Simulation summary

Crystal; Symmetry; Case; Theory; Volume [Å³/atom]; expt.
PbSnSTe; P4/mmm; -; PET-OMat-S (machine-learned potential); 30.3; -
intermetallic AuCu₃; #187; -; WC; 13.3; AuCu3 (Pm-3m): volume = 13.08 Å³/atom (diffraction)
Si; Ia-3; -; spline MEAM (force field); 17.2; volume = 18.26 Å³/atom (diffraction)
Sn₂CSi₅; #35; -2% uniaxial strain along [100]; r2SCAN meta-GGA; 20.3; -